DFT results

With AM05, we obtain for gamma-CuBr a unit-cell edge length a of 5.615 Å. In experiments on it, a = 5.69 Å (γ, cubic). With HSE06+D3, we obtain for Na1 O4 V2 (C2/c, no. 15) a V/N of 11.2 A^3/atom. Measurements on it find a volume of 11.58 Å³/atom (293 K, diffraction). Calculations on orthorhombic YFeO3 (Pnma, no. 62) with revPBE+D3 yield a unit-cell edge length a of 5.631 Å, a length of lattice vector b of 7.604 Å and a unit-cell parameter c of 5.260 Å. Measurements on YFeO3 (Pnma) find a = 5.591, b = 7.605, c = 5.283 Å (orthorhombic perovskite, 300 K, Pnma setting, powder XRD, on the paper's own axes). With r2SCANh, we obtain for monoclinic Cu2GeS3 (Cc, no. 9) a calculated band gap of 1.17 eV. As measured, it has a band gap of 1.59 eV (exciton photoluminescence). With r²SCAN, we obtain for 211 MAX phase V2AlC (remark: without LO-TO splitting) a highest-frequency Γ mode without LO–TO splitting of 700 cm^-1. Calculations on B6 Ba2 H4 O13 (P21, no. 4) (on the r2SCAN structure) with HISS yield a calculated smallest direct gap of 8.19 eV. With B3LYP, we obtain for rock-salt RbCl (Fm-3m) a unit-cell edge length a of 6.737 Å. Experiment gives it a = 6.58 Å. Calculations on bcc Ta with AM05 yield a c33 of 283 GPa, a c44 of 79.1 GPa and a c66 of 79.1 GPa. In the lab, Ta (Im-3m) shows a C44 of 82.55 GPa (cubic, single crystal, 298 K). With LDA, we obtain for magnetite (Fe3O4) (Fd-3m, no. 227) a V/N of 9.5 A^3/atom. Experimentally, it has a volume of 10.50 Å³/atom (diffraction). With r2SCAN+D3, we obtain for Ga1 N1 Ti2 (P63/mmc, no. 194) a bulk modulus K of 179 GPa. Experimentally, Ga1 N1 Ti2 (P63/mmc) has a bulk modulus of 189 GPa (anvil cell compression). Calculations on C2 Ca1 (I4/mmm, no. 139) with revTPSS yield a calculated smallest direct gap of 2.48 eV. Calculations on rhombohedral BiI3 with r2SCANh yield a V/N of 46.3 A^3/atom. In the lab, it shows a volume of 42.23 Å³/atom (diffraction). Calculations on rock salt LiF with HSE yield an E_form of -3.06 eV/atom. Measurements on it find a formation enthalpy of -147.45 kcal/mol, or -3.197 eV/atom (single crystal, 298.15 K). With r2SCAN+rVV10, we obtain for T′-Nd2CuO4 (I4/mmm, no. 139) an E_form of -2.88 eV/atom. With MS2, we obtain for NaI (Fm-3m) a bulk modulus K of 16 GPa. In experiments on it, the bulk modulus is 16.1 GPa (295 K, average of room-temperature measurements in Landolt-Börnstein). With GGA-PBEsol, we obtain for orthorhombic SiSe2 a unit-cell edge length a of 6.311 Å, a length of lattice vector b of 9.287 Å and a unit-cell parameter c of 5.860 Å. Experiment gives it a = 5.76, b = 6.03, c = 9.76 Å (diffraction, on the paper's own axes).